Computed values

orthorhombic Zn$_4$CdSe$_3$Te$_2$ (Imm2); HSE06; computed band gap E$_g$: 1.75 eV
tetragonal ZnAu$_2$AlBa (I$\bar{4}$m2); r2SCAN; formation enthalpy: -0.60 eV atom⁻¹
half-Heusler MgPtSb (F-43m); LDA (VWN); computed band gap E$_g$: 0.00 eV
rhombohedral PtV$_3$Hf$_2$ (R$\bar{3}$m), +1.5% uniaxial strain along [0001]; r2SCAN; min. optical phonon freq. at Γ (imag. as negative): 108.2 cm^-1
PbMg4Te2SSe2 (Cm); HSE06 (remark: doubtful: it includes the strain energy of another functional's geometry); ΔH$_{mix}$ relative to PbMg$_4$S$_3$Se$_2$ (C2/m) and PbMg$_4$Te$_3$Se$_2$ (C2/m): 25.51 meV/atom
trigonal Ti$_2$HfC$_3$ (P3m1); PBEsol; formation enthalpy: -0.61 eV atom⁻¹
tetragonal Sn$_2$Ru$_2$LaSc (P4mm); r2SCAN; DOS within ~0.2 eV of E$_F$: 0.542 states/eV per atom; direction-averaged Drude plasma frequency: 2.738 eV; Drude plasma frequency for light polarized in the basal plane: 2.984 eV; ħω_p,c: 2.165 eV; direction-averaged ρλ: 23.20 10⁻¹⁶ Ω m²; resistivity–mean free path product in the basal plane: 19.18 10⁻¹⁶ Ω m²
tetragonal Cu$_3$Hf$_2$Sc (P4/mmm); r2SCAN+SOC; formation enthalpy: -0.15 eV atom⁻¹
SrPd2P2 (P4/mmm); HSE06; volume per atom: 17.8 Å³/atom [observed: SrPd2P2 (I4/mmm): volume = 17.48 Å³/atom (diffraction)]
NaAgZnSnS4 (I-4); r2SCAN; m$_e$*: 0.23 m_e
hexagonal Ga$_3$Ba$_2$Si (P$\bar{6}$m2); r2SCAN; formation enthalpy: -0.56 eV atom⁻¹
trigonal Al$_3$GaAs$_3$Sb (P3m1), +2.4% biaxial strain in the (0001) plane, other dimensions held; HSE06; computed band gap E$_g$: 0.73 eV
cubic Li$_2$KSb (Fm$\bar{3}$m); PBEsol; hole eff. mass (directional harmonic avg.): 0.231 m_e; shear modulus (VRH average): 17.17 GPa; Hill-averaged Young's modulus: 42.46 GPa; elastic modulus C$_{11}$: 59.15 GPa; elastic modulus C$_{12}$: 10.68 GPa
tetragonal Al$_7$Sr$_2$Mg (P$\bar{4}$m2); HISS (remark: doubtful); DOS within ~0.2 eV of E$_F$: 0.212 states/eV per atom
Sr2PoS (P4/mmm); PBEsol; direction-averaged optical dielectric constant: 6.027; long-wavelength index of refraction (isotropic average): 2.455; double refraction (n$_e$ − n$_o$): -0.053
BaPdZn2 (R-3m), +2.4% biaxial strain in the (0001) plane; optB88-vdW; volume per atom: 25.0 Å³/atom